Within PBEsol, β1-K2ThF6 is found to have an E_form of -3.6 eV atom⁻¹.
Within WC, NbMoCN (R3m, rhombohedral) is found to have an average DOS within approximately ±0.2 eV of the Fermi level of 0.389 states/eV per atom and a mean Fermi velocity ⟨vF⟩ of 5.231 10⁵ m/s.
HfPtS2Te2 (Pm) (-1% biaxial strain in the (001) plane) was studied in r2SCAN+rVV10, where its average DOS within approximately ±0.2 eV of the Fermi level equals 0.162 states/eV per atom.
ZnSnO3 (R32) was studied in PBE, where its computed minimum vertical band gap equals 1.199 eV. In experiments on ZnSnO3 (R-3), the optical gap is 3.7 eV (at an unstated temperature, by optical absorption).